First-principles data

Formula, Space group, Case, Method, Remark, Result, expt.
tetragonal Cd5OS4, I-4m2, -, r2SCAN, -, elastic constant C13 61.13 GPa; elastic constant C33 69.34 GPa; elastic constant C44 22.83 GPa; Poisson's ratio (Hill average) 0.388; longitudinal speed of sound in a polycrystal 4.204 km/s; transverse speed of sound in a polycrystal 1.800 km/s, -
orthorhombic InGa3PNBi2, Pmm2, -, r2SCAN, -, density 6.835 g/cm³; mean distance to the nearest neighbour 2.459 Å; lattice constant a 3.492 Å; lattice constant b 3.497 Å; lattice constant c 15.66 Å; mean distance from the Bi site to its 4 nearest neighbours 3.134 Å, -
monoclinic IrAg2Cu2Al5, Cm, -, HSE03, -, theoretical band gap 0.0 eV, -
fct iron platinum, -, under 2 GPa pressure, PBEsol+SOC, -, net moment 1.6 μB per atom, FePt (P4/mmm) at ambient pressure: net moment 1.7 μB/atom
MoRu4Co3, Cmm2, at 3 GPa, r2SCAN, -, density of states within about 0.2 eV of the Fermi level 0.968 states/eV per atom; spin polarisation near the Fermi level -6.00 %; largest spin moment on one atom 1.417 μB, -
beta-cristobalite SiO2, I-42d, +1.2% biaxial strain in the (100) plane, LDA, -, theoretical band gap 6.2 eV, unstrained SiO2 (phase not stated): band gap 9.0 eV (300 K)
trigonal Sn4Cd2S3Te3, P3m1, -, PET-OMat-S (machine-learned potential), -, energy of formation -0.3 eV per atom, -
rhombohedral SbFeO3, R3c, -, CHGNet 0.3.0 (machine-learned potential), not the ground state, shear modulus (Hill average) 23.21 GPa; Young's modulus (Hill average) 62.44 GPa; elastic constant C11 122.8 GPa; elastic constant C12 78.68 GPa; elastic constant C13 35.49 GPa; elastic constant C33 87.31 GPa, -
LiMgPt3Si, R3m, -, PET-OMAD-S (machine-learned potential), -, bulk modulus 151 GPa, -
Hf3Sn, Pm-3m, -, r2SCAN, -, density of states within about 0.2 eV of the Fermi level 0.753 states/eV per atom; mean Fermi velocity 3.304 10⁵ m/s, -
tetragonal FeCo2Ni9, P4/mmm, under 8 GPa pressure, r2SCAN, -, volume 10 Å³ per atom, -
Hf2ReMn3, R-3m, -, PBEsol+DMFT, -, largest lasting moment of a d shell in the paramagnet 1.057 μB; largest instantaneous moment of a d shell 2.283 μB; mass enhancement of the quasiparticles 2.053, -
tetragonal NaCaIrH6, P4/nmm, (001) in-plane biaxial strain of +0.8%, DD-RSH-CAM, -, theoretical smallest direct gap 6.215 eV, -
rhombohedral In4AlP4As, R3m, (11-20) in-plane biaxial strain of -2%, HSE06, -, volume 24 Å³ per atom, -
rhombohedral BaCaSbBr, R-3m, -, SevenNet-0 (machine-learned potential), -, lowest optical phonon at the zone centre (negative if imaginary) 36.56 cm⁻¹, -
trigonal Sn4Si3Ge, P3m1, (0001) in-plane biaxial strain of +0.75%, PBEsol, -, volume 27 Å³ per atom, -
triclinic C14H20MnN2O10, P-1, -, mTASK, -, largest spin moment on one atom 4.725 μB, -
monoclinic Na2PbI4, P2/m, -, r2SCAN, -, volume 39 Å³ per atom, -
orthorhombic Ca3SiO, Imma, (010) in-plane biaxial strain of -4.5%, MACE-MPA-0 (machine-learned potential), -, "energy relative to the unstrained cell 36.44 meV/atom; mean in-plane stress, positive in tension -6.514 GPa", -
tetragonal CaGeTe2, P4/mmm, -, GLLB-SC, -, mean electron mass 0.12 electron masses, -
WPd3, Pm-3n, -, PET-OMat-S (machine-learned potential), -, volume 15 Å³ per atom, -
manganese aluminum boride MAB phase, -, (100) in-plane biaxial strain of -1.2%, PBEsol+DMFT, -, largest lasting moment of a d shell in the paramagnet 0.395 μB; largest instantaneous moment of a d shell 1.837 μB; mass enhancement of the quasiparticles 1.544, -
Pd8TeSe, C2, -1% biaxial strain in the (001) plane, r2SCAN, -, longest distance from Se to its first shell of neighbours 2.720 Å; strain normal to the (001) plane 1.853 %, -
hexagonal Mg2LaZnSb3, P6_3/mmc, -, PBEsol, -, mean electron mass 0.46 electron masses, -